Q: What does DFT-r2SCAN give for Cd4TeO7 (F-43m)?
A: The computed electronic band gap is 0.0 eV.

Q: What does PBEsol+D3 give for Ag1 Ga2 Li1 S4 (I-42m, no. 121)?
A: The hole effective mass (harmonic mean over directions) is 0.815 m_e.

Task: estimate the PBE+U result for Cr6 O16 Sr4 Te1 (C2, no. 5).
Answer: length of lattice vector a 13.97 Å, lattice constant b 9.631 Å, unit-cell parameter c 9.920 Å and cell angle beta (conventional cell) 134.4 deg

Task: estimate the PBE+U result for Co2 Cs3 F9 Ni1 (Cm, no. 8).
Answer: volume 17 Å^3/atom

Task: estimate the DFT-PBEsol result for a 2D form of Bi1 Sb3 Se2 Te4 (uniaxial Δa/a_0 = -0.5%, with a the shortest lattice vector).
Answer: electron affinity 4.4 eV

Task: estimate the SCAN result for In6TeO12 (R-3) (remark: doubtful).
Answer: hole effective mass (harmonic mean over directions) 2.068 m_e

Task: estimate the r2SCAN+rVV10 result for WReSe4 (P-6m2) (remark: doubtful: it includes the strain energy of another functional's geometry).
Answer: ΔH_f -0.4 eV/atom

Q: What does r2SCAN+rVV10 give for WO2Cl2 (Pmc21) (-3% uniaxial strain along [100])?
A: The computed E_g (direct) is 2.182 eV.
When unstrained WO2Cl2 (Cc) is measured, the band gap is 2.8 eV (UV-vis diffuse reflectance).